C20H28Br2O4 (P21/c): calculated and measured properties

### Volume
| source | value | notes |
|---|---|---|
| measured | 9.72 Å³/atom | 100 K, diffraction |
| HSE06+D3 | 9.585 Å³/atom | calculated |
| optB88-vdW | 9.509 Å³/atom | calculated |
| rVV10 | 9.395 Å³/atom | calculated |
| r2SCAN+D3(BJ) | 9.488 Å³/atom | calculated |